DFT results

crystal & space group & functional & average volume per atom [A^3/atom] & experiment \\
\hline
CoHgPd$_2$ & I4/mmm, tetragonal & PBEsol & 14.8 & - \\
KNiSn$_3$ & Pm$\bar{3}$m, cubic & r2SCAN & 26.4 & - \\
symclosene (C$_3$O$_3$N$_3$Cl$_3$) & Cm, monoclinic & r2SCAN+D4 & 16.1 & - \\
copper iron disulfide (CuFeS$_2$) & P1, triclinic & r2SCAN & 18.1 & CuFeS2 (I-42d): volume = 18.22 Å³/atom (diffraction) \\